AM05 predicts that Ba2TiPbO6 in P4/mmm (remark: doubtful) has a density of states within about 0.2 eV of the Fermi level of 0.035 states/eV per atom. PET-OMAD-S (machine-learned potential) gives scandium monotelluride (ScTe) in P63/mmc (starting from the P63/mmc structure) a volume of 24 Å³ per atom. In the lab, ScTe (P63/mmc) shows a volume of 24.71 Å³/atom (293 K, diffraction). HSE06 gives NiNaF3 in Pm-3m (cell parameters taken from NiHgF3) a largest spin moment on one atom of 1.822 μB. Measurements on unstrained NiNaF3 (orthorhombic, Pnma) find an ordered moment of 2 μB (for Ni, 4.2 K). GW (G0W0@PBEsol) gives Cs2TiCl6 in Fm-3m (at 6 GPa) a calculated band gap of 4.4 eV. When Cs2TiCl6 (Fm-3m) is measured, the optical gap is 2.54 eV (film, optical absorption onset). PBEsol gives Ga5N2As3 in Imm2 (under 12 GPa pressure) a volume of 16 Å³ per atom. PBE predicts that Ga2AlBN4 in P3m1 (under 4 GPa pressure) has a calculated smallest direct gap of 3.204 eV. PBE predicts that BaEuSi4 in P-3m1 has a calculated band gap of 0.0 eV. PBE gives lanthanum orthotantalate (LaTaO4) in P-4m2 (cell parameters taken from LuTaO4) a calculated band gap of 1.6 eV. PET-OMat-S (machine-learned potential) gives Cd3ZnN in Pm-3m a lowest optical phonon at the zone centre (negative if imaginary) of -43.72 cm⁻¹. LDA predicts that Na2HCl in R-3m (+1% (0001) biaxial strain) has an energy relative to the unstrained cell of 0.578 meV/atom and a mean in-plane stress, positive in tension of 0.530 GPa. PBE predicts that Sr2NiCoO6 in P4/mmm ((100) biaxial strain, ε_∥ = -3.6%, ε_⊥ = 0) has a magnetic moment of 0.4 μB per atom. optB86b-vdW+U gives SnCuO2 in P4mm a volume of 15 Å³ per atom. PBEsol predicts that ordered Sn1.5GeSi0.5N4 in Pm (remark: doubtful) has a hole mass (harmonic mean over directions) of 1.609 m_e. WC gives B1 columbium carbide a volume of 11 Å³ per atom. As measured, NbC (Fm-3m) has a volume of 11.16 Å³/atom (diffraction). PBE predicts that ordered Hf0.5Zr0.5N in P-6m2 has a formation energy of -1.7 eV per atom. SevenNet-l3i5 (machine-learned potential) gives Na2Pb6BiSbO12 in R-3 (remark: without LO-TO splitting) a highest zone-center phonon of 566 cm⁻¹.